DFT results

Formula	Space group	System	Theory	Remark	Result	measured
MgZn2O3	P3m1	at 16 GPa	DFT-PBE	doubtful	directionally averaged hole effective mass (harmonic mean) 0.693 mₑ	-
Tl3TaSe4	I-43m	-	DFT-PBEsol	-	directionally averaged hole effective mass (harmonic mean) 0.702 mₑ	-
RuCoNiSi6	P3m1	-	DFT-PBE	doubtful: it includes the strain energy of another functional's geometry	heat of formation -0.36 eV atom⁻¹	-
KLi2AuO2	Imm2	-	HSE06@PBE	-	calculated smallest valence-to-conduction band gap at the same k-point 2.339 eV	-
InAlAsSb	P-4m2	-	DFT-PBEsol	doubtful: the gap is so narrow that the bands may be crossed or inverted	calculated bandgap energy 0.04 eV	-
BaSrMn2O6	P-6m2	-	DFT-r2SCAN	not the ground state; doubtful: it includes the strain energy of another functional's geometry	heat of formation -2.59 eV atom⁻¹	-
ZrS	P4/nmm	under biaxial strain of +1% in the (100) plane	DFT-r2SCAN	-	mean atomic volume 18.2 Å3/atom	unstrained ZrS (P4/nmm): volume = 19.88 Å³/atom (diffraction)
GeAsSe	-	free-standing 2D crystal, +2% in-plane uniaxial strain perpendicular to the shortest lattice vector	DFT-PBE	-	cell length a 5.060 Å; b-axis lattice constant 10.58 Å; average nearest-neighbor distance 2.426 Å; thickness between the outermost atoms 3.438 Å; minimum first-shell distance around Ge 2.390 Å; distance from germanium to the furthest atom in its first coordination sphere 2.509 Å	-
Mg2ZnO3	P-3m1	-	PBEsol+D3	-	CBM effective mass 0.31 mₑ	-
BiSbSeTe2	-	free-standing 2D crystal	PET-OMAD-S (machine-learned potential)	-	heat of formation -0.22 eV atom⁻¹	-
Pt4GeSi3	Pm	-	PET-OMat-S (machine-learned potential)	-	mean atomic volume 15.7 Å3/atom	-
Ti4AlSi3	I4/mmm	-	PET-MAD-S 1.6 (machine-learned potential)	-	bulk modulus 127 GPa	-